DFT results

CaY2Ni2 (space group P63/mmc, #194)
functional: r2SCAN+rVV10
volume: 26.7 Å³/atom

Li2C2O4 (space group P-1)
functional: DFT (r2SCAN)
volume: 9.8 Å³/atom

AgSnSe2 (space group R-3m)
functional: r2SCAN+rVV10
volume: 22.7 Å³/atom

MnFeOF3 (space group P-421m, #113)
functional: r2SCAN+U
volume: 11.9 Å³/atom

CaGaO2Cl (space group C2/m, #12)
functional: DFT (r2SCAN)
volume: 16.0 Å³/atom

Ca2PtRhO6 (space group P21/c)
functional: DFT (r2SCAN)
volume: 11.2 Å³/atom

Rb2HgBr4 (space group P21/m, #11)
functional: r2SCAN+rVV10
volume: 36.4 Å³/atom

Fe5CoGe6 (space group P2/m, #10)
functional: DFT (r2SCAN)
volume: 14.5 Å³/atom

SbBO3 (space group Cc)
functional: r2SCAN+D4
volume: 13.4 Å³/atom

CuN2I2 (space group C2/m, #12)
functional: DFT (r2SCAN)
volume: 30.8 Å³/atom

BaAl2S4 (space group I-4)
functional: DFT (PBE)
volume: 26.9 Å³/atom

EuICl (space group Pnma, #62)
functional: r2SCAN+rVV10
volume: 29.5 Å³/atom

ThS2 (space group P-3m1, #164)
functional: r2SCAN+rVV10
volume: 29.8 Å³/atom
experimental value: ThS2 (Pnma): volume 22.29 Å³/atom (diffraction)

Ir2Bi7I3 (space group Cm)
functional: r2SCAN+rVV10
volume: 34.4 Å³/atom

chalcopyrite AgGaS2
functional: DFT (PBE)
volume: 22.1 Å³/atom
experimental value: volume 21.15 Å³/atom (diffraction)

Pt3Cd (space group I4/mmm, #139)
functional: DFT (r2SCAN)
volume: 16.1 Å³/atom

Ca2Pt4CuSn (space group I4/mmm, #139), spin-unpolarized
functional: DFT (r2SCAN)
volume: 17.6 Å³/atom

CeCuGa (space group P-62m, #189)
functional: DFT (PBE)
volume: 19.6 Å³/atom

Tl2Zr(BO3)2 (space group P-3, #147)
functional: r2SCAN+rVV10
volume: 15.3 Å³/atom

Ra2SrP2 (space group P-3m1)
functional: HSEsol
volume: 35.2 Å³/atom

KOH·4H2O (space group P1, #1), spin-unpolarized
functional: r2SCAN+rVV10
volume: 8.2 Å³/atom
experimental value: KH9O5 (P21/c): volume 9.34 Å³/atom (diffraction)

(C2H8N)2(Br2)Br2 (space group C2/m, #12)
functional: vdW-DF2
volume: 13.0 Å³/atom

MgIrZn (space group Pnma, #62)
functional: DFT (r2SCAN)
volume: 14.9 Å³/atom

CsMn2Be2As3 (space group P4mm, #99)
functional: r2SCAN+rVV10
volume: 20.7 Å³/atom

CuMnSeBr (space group P4/nmm, #129)
functional: DFT (PBE)
volume: 26.5 Å³/atom

BaGeN2 (space group Cmce, #64)
functional: DFT (PBE)
volume: 17.0 Å³/atom

K4PdSn4 (space group C2/c, #15)
functional: DFT (PBE)
volume: 36.4 Å³/atom

Au2ICl (space group I41md)
functional: rev-vdW-DF2
volume: 29.5 Å³/atom

Lu2Os3Al (space group P63/mmc)
functional: DFT (r2SCAN)
volume: 17.4 Å³/atom

ThB6 (space group Pm-3m, #221)
functional: DFT (r2SCAN)
volume: 9.9 Å³/atom
experimental value: volume 9.94 Å³/atom (diffraction)

LiCr15O16 (space group Pmmm, #47)
functional: r2SCAN+U
volume: 11.6 Å³/atom

La2NiInO6 (space group P-1, #2)
functional: r2SCAN+U
volume: 12.8 Å³/atom